## In2Rh3Y3 (No. 193)
HSE12s results
mean density of states in a window of roughly ±0.4 eV centred on EF: 0.523 states/eV per atom

## Ru2Ni3Cu2 (R-3m), (11-20) surface, 3.9 Å film
MACE-MPA-0 (machine-learned potential) results
surface energy γ: 2.12 J/m^2

## AgSrBa2 (100) surface (No. 62), 12.7 Å film
HSE06 results
mean density of states in a window of roughly ±0.2 eV centred on EF: 1.025 states/eV per atom

## TlHgCl (No. 129)
PBEsol results
Hill-averaged shear modulus GH: 7.48 GPa
VRH-averaged elastic modulus E: 20.34 GPa
single-crystal elastic constant C11: 35.55 GPa
single-crystal elastic constant C12: 29.13 GPa
single-crystal elastic constant C13: 14.68 GPa
single-crystal elastic constant C33: 32.60 GPa

## Pd14CrTe (No. 123), neutral palladium vacancy defect (v_Pd) (site 4 of 5), 32-atom cell
r2SCAN+rVV10 results
remark: doubtful
total spin moment ms of the cell: 5.228 μB

## alpha-nickel molybdate
BEEF-vdW results
largest atomic spin magnetic moment: 1.559 μB
experiment: ordered moment = 1.45 μB (for Ni, 1.5 K, neutron powder diffraction)

## Hf3Cr2C2N3 (R3m), O substituting for N (site 1 of 3), 1 in 12
PBEsol results
lattice constant a: 3.148 Å
lattice parameter c: 36.59 Å
doped-site bond distance d_avg, averaged over the 6 nearest neighbours: 2.307 Å
per-atom volume change ΔV/V0: 0.155 %

## Cu2Au3 (No. 166), cadmium incorporated on the gold sublattice (Cd_Au) (next to 9 Au and 3 Cu), 1 in 21
PBEsol results
mean density of states in a window of roughly ±0.4 eV centred on EF: 0.311 states/eV per atom